compound, space group, case, measured, theory, result
BaCu2O4, P4/mnc, -, -, r²SCAN+U, area-weighted mean surface energy from the Wulff construction 0.54 J/m²; surface area fraction of the dominant form on the equilibrium crystal shape 84 %; ECS flatness 1; Wulff shape elongation 3.19; equilibrium morphology sphericity 0.74; energy of formation of a 5 nm nanocrystal -1.284 eV per atom
Fe2Ge2Mn, Pmma, -, -, r²SCAN, crystallographic density Dx 7.36 g cm⁻³; E_compound − E_competing phases 65 meV/atom; crystal binding energy relative to isolated atoms 4.11 eV per atom; total DOS at the Fermi energy 0.45 per eV per atom
C3Cs5InN6, P1, (10-1) facet, -, r²SCAN, surface formation energy 0.20 J/m²
Hf2RePt, Fm-3m, (111) surface, -, r²SCAN, surface formation energy 2.23 J/m²
ThPt3, Pm-3m, -, -, r²SCAN, ΔHf -1.12 eV per atom
Ni9O14, C2, -, -, r²SCAN+U, crystallographic density Dx 5.34 g cm⁻³; E_compound − E_competing phases 87 meV/atom
calcite-type CO3Sr, -, -, "CO3Sr (strontianite (aragonite type), Pnma): shear modulus = 32 GPa (single crystal, 298 K, aggregate from single-crystal stiffnesses, Brillouin spectroscopy)", r²SCAN, rigidity modulus 22 GPa; elastic modulus 59 GPa
MgS4Zn3, P-43m, -, -, "a hybrid's calculation of manganese's light (HSE06 ΔSCF on r²SCAN+U's structure, scaled to measurement)", Eem(Mn²⁺) 2.14 eV
CaF6Ge, R-3, -, -, "derived from HSE06, and from the study of self-trapping (r²SCAN, with the carrier's self-interaction removed)", calculated bandgap minus the depth of the self-trapped hole (STH) level 4.21 eV
InO2Rb, Pbca, -, -, HSE06, calculated E_gap 3.35 eV
CoCu11Ni4, P4/mmm, -, -, r²SCAN, volume 11.1 Å3/atom
Bi8CaY7, Fm-3m, -, -, r²SCAN, ΔHf -1.10 eV per atom
In6MoO12, R-3, -, -, HSE06, calculated lowest direct bandgap 3.72 eV; calculated band gap in the presence of spin-orbit coupling 3.66 eV
GaLuO6Sr3, R-3c, -, -, HSEsol, calculated lowest direct bandgap 5.21 eV; calculated band gap in the presence of spin-orbit coupling 5.18 eV; crystallographic density Dx 6.72 g cm⁻³; E_compound − E_competing phases 8 meV/atom
Os10Sc5Ta3Zr2, C2/m, (32-1) facet, -, r²SCAN, work function 4.40 eV
Bi6CsHf15N12, P-31m, -, -, r²SCAN, crystallographic density Dx 11.52 g cm⁻³; E_compound − E_competing phases 70 meV/atom; crystal binding energy relative to isolated atoms 6.28 eV per atom; total DOS at the Fermi energy 0.31 per eV per atom